Compound  Space group  System  Method  Result  experiment
monoclinic IrI2Cl  No. 12  -  r²SCAN, of the electrons alone  refractive index anisotropy (Δn) 0.654; refractive index 2.413  -
rhombohedral GeTe  -  -  r²SCAN with spin-orbit coupling  band gap calculated with r2SCAN including spin-orbit coupling 0.42 eV  -
rhombohedral KBrO3  No. 160  -  r2SCAN  hydrostatic piezoelectric coefficient dh 32.4 pC/N; algebraically smallest principal piezoelectric strain constant under a polar-axis field -6.2 pC/N; maximum shear piezoelectric coefficient 36.9 pC/N; max. thickness-shear k² 14.9 %  -
BaTeSe6  R-3  -  r²SCAN+rVV10  volume per atom 27.9 Å3/atom  -
V3CAs  Cmcm  pH: 7  a Pourbaix diagram (r²SCAN, with tabulated energies of ions and oxides)  thermodynamic driving force for aqueous decomposition at pH 7 and a potential of 1.23 V 5.91 eV atom⁻¹; atomic fraction lost to dissolution or gas evolution at pH 7 and 1.23 V (excluding O and H) 100 %; volume ratio of oxygen-containing solid products to the parent phase at pH 7 and 1.23 V 0.0  -
hexagonal ZrSiTe  No. 187  -  r²SCAN+rVV10  volume per atom 24.9 Å3/atom  ZrSiTe (P4/nmm): volume = 21.66 Å³/atom (295 K, diffraction)
rhombohedral Ba2CuO2F  No. 166  -  r²SCAN with independent particles and HSE06's gap, where absorption reaches 1 per μm  photon energy at which the absorption coefficient reaches 1 μm⁻¹ 3.91 eV  -
delafossite AgScO2  R-3m  -  DD-r²SCANH with spin-orbit coupling  DD-r2SCANH minimum direct gap minus fundamental gap 0.64 eV  -
cubic Li2AuSn  No. 216  -  PBEsol  e-ph-limited resistivity at 300 K, minimised over current direction 9.96 μΩ cm; electrical resistivity anisotropy ratio (max/min) 1.00; electron-phonon resistivity at 77 K in the Ziman approximation 1.85 μΩ cm; phonon-limited TCR at 300 K 0.36 % per K; Drude relaxation time at 300 K 10.7 fs; unscreened plasma energy ħω_p calculated with the PBEsol functional 6.76 eV  -
trigonal MgNiPdSn2  No. 156  -  r2SCAN  magnetic moment 0.00 μB/atom  -
tetragonal SrZn2As2  No. 139  no spin  r2SCAN  ΔHf -0.74 eV atom⁻¹  -
rhombohedral Na4SrAs2  No. 166  -  r2SCAN  ion-clamped dielectric constant 7.33  -
monoclinic CsGeI2Br  No. 6  -  r²SCAN+rVV10  conduction-band effective mass 0.17 m0  -
cubic Pt3CuAl8  No. 221  -  r2SCAN  ΔHf -0.77 eV atom⁻¹  -
orthorhombic SrPb2F6  No. 71  -  HSE06  computed band-gap energy 5.87 eV  -
Sr2NI  R-3m  -  r²SCAN+rVV10  energy separation to the next band at the valence band maximum 0.04 eV; minimum interband spacing to the next-higher band over near-edge electron states 1.23 eV; minimum energy spacing between the highest and second-highest valence bands near the band edge 0.00 eV; energy separation between the CBM and the opposite-spin conduction band edge 0.00 eV; magnitude of the exchange splitting of the valence band edge 0.00 eV  -
Ca2CuZn2P3  P63/mmc  -  HSE06  computed band-gap energy 0.88 eV  -
YbIn3  Pm-3m  -  linear response in PBEsol  EPC constant λ 0.21  -
CaPtCd2  Fm-3m  -  a learned potential, on a structure that the potential relaxed and DFT didn't  MLIP-relaxed volume (no DFT relaxation) 19.82 Å3/atom; MLIP formation energy (MLIP-relaxed structure, no DFT relaxation) -0.383 eV atom⁻¹; machine-learned force field energy above the hull of competing phases (MLFF-optimised geometry, not optimised by DFT) 158 meV per atom  -
Lu2SnC  P63/mmc  -  r2SCAN  computed band-gap energy 0.00 eV  -
Ga2PSe  P-3m1  -  r2SCAN  effective hole mass mh* along the direction of largest mass 1.50 m0; energy separation to the next band at the valence band maximum 0.59 eV; minimum interband spacing to the next-higher band over near-edge electron states 0.68 eV; minimum energy spacing between the highest and second-highest valence bands near the band edge 0.49 eV; r²SCAN mean in-plane hole mass 1.50 m0  -
hexagonal NaGaOSe  No. 176  -  r2SCAN  computed band-gap energy 3.13 eV  -
tetragonal ZrCuSiAs  No. 129  -  r²SCAN+rVV10  calculated density 6.68 g/cm3; E_hull (compound itself excluded from the hull) 4 meV per atom; E_coh 5.19 eV atom⁻¹; density of states at the Fermi level 0.16 per eV per atom  -
tetragonal Sn2SbTe2  No. 87  -  r2SCAN  ΔHf -0.15 eV atom⁻¹  -
monoclinic Hf5Ni5Al3Sb2  No. 5  -  r2SCAN  ΔHf -0.65 eV atom⁻¹  -
rhombohedral InP3  No. 166  -  r2SCAN  e-ph-limited resistivity at 300 K, minimised over current direction 71.06 μΩ cm; electrical resistivity anisotropy ratio (max/min) 1.16; Ziman resistivity ρe-ph at T = 77 K (r²SCAN) 11.47 μΩ cm; r2SCAN relative temperature coefficient of the electron-phonon resistivity, d(ln ρ)/dT, at 300 K 0.379 % per K; Drude relaxation time at 300 K (r2SCAN) 21.2 fs; unscreened plasma frequency ωp from the r²SCAN functional 1.71 eV  -
rhombohedral PbBi2Se4  No. 166  -  derived from perturbation theory for the dielectric response (r²SCAN)  refractive index for light polarised along the slowest principal axis 4.21; mean Born dynamical charge on Pb 4.33 e  -
Hf2CBi  P63/mmc  -  r2SCAN  E_hull (compound itself excluded from the hull) 28 meV per atom; density of states at the Fermi level 0.41 per eV per atom  -
CuAlCl4  P-42c  -  the Bethe-Salpeter equation (on r²SCAN's bands)  BSE binding energy of the lowest singlet exciton 1.088 eV; energy of the first bright exciton relative to the lowest singlet exciton 0.000 meV; splitting between the lowest singlet and the first non-dark singlet 0.000 meV; total oscillator strength f_tot of the first bright exciton 0.72 per nm³; lowest bright exciton oscillator strength for optimally polarised light 1.1 per nm³; ΔEST 338.1 meV  -
monoclinic LuZr3S6  No. 12  wavelength: 633, thickness: 200  PBEsol  minimum principal-axis plasma energy ħω_p,min 3.15 eV; principal plasma energy ratio ħω_p,mid/ħω_p,max 0.97; 633 nm reflectivity 26 %; plasmonic quality factor −ε1/ε2 at 633 nm 0.00; lightness L* 57; CIE a* 2  -
cubic CaIn3  No. 221  -  r2SCAN  flat-surface absorptance averaged over the solar spectrum 17 %; plasmonic quality factor −ε1/ε2 at 532 nm 2.29; 532 nm reflectivity 85 %; daylight transmittance at a film thickness of 10 nm 23 %; reflectivity difference ΔR between polarisations at λ = 532 nm 0 points  -
hexagonal LiIO3  No. 173  -  G0W0 with spin-orbit coupling  computed band-gap energy 6.22 eV  band gap = 4.0 eV (room-temperature experimental gap)